Computed values

Crystal, Symmetry, Case, Functional, Remark, Result, experiment
SrCdBiF, P4/nmm, "+2% uniaxial strain along [110], other dimensions held", vdW-DF2, -, computed smallest direct gap 0.266 eV, -
rhombohedral LaScCS, R3m, -, HSE12s, -, computed smallest direct gap 1.105 eV; hole mass (harmonic mean over directions) 0.451 m_e, -
orthorhombic Fe2Pd4CuPt, Cmmm, -, EAM (force field), -, shear modulus (Hill average) 57.38 GPa; Young's modulus (Hill average) 155.4 GPa; highest zone-centre vibration of the computed cell 242.8 cm⁻¹; energy of mixing from FePd2Cu and FePd2Pt in the I4/mmm structure -3.880 meV/atom; Poisson's ratio (Hill average) 0.355; longitudinal speed of sound in a polycrystal 4.577 km/s, -
In3AlP2As2, P3m1, -4.5% uniaxial strain along [1-100], hybrid DFT (HSE06), without LO-TO splitting, top optical phonon 393 cm-1, -
AgZn2InO4, I-42m, -, r2SCAN+D4, -, volume 13.6 Å³/atom, -
trigonal Hf2Se3Te, P3m1, -1.5% uniaxial strain along [1-100], optB88-vdW, -, density of states within about 0.2 eV of the Fermi level 0.190 states/eV per atom, -
monoclinic BaCaN12, Pm, -, DFT (r2SCAN), -, volume 14.6 Å³/atom, -
orthorhombic Re2CoSn3, Cmmm, on the lattice of Mn2CoSn3, DFT (r2SCAN), -, spin polarisation near the Fermi level -8.99 %; largest spin moment on one atom 1.687 μB, -
orthorhombic Cs2Rb2Br3I, Cmmm, -, r2SCAN+D3(BJ)-ATM, -, mean electron mass 0.38 m_e, -
2H-WS2, P63/mmc, -, GFN1-xTB (tight binding), doubtful: it relaxed to a cell whose proportions differ from the given one's by over 8%, volume 17.1 Å³/atom, volume = 17.68 Å³/atom (diffraction)
triclinic Pd3Nb2O8, P-1, on the lattice of Cu3Nb2O8, HSE12s, doubtful, computed smallest direct gap 1.981 eV, -
orthorhombic Y3Sc2InN6, Cmmm, -, SG4, -, mean electron mass 0.23 m_e, -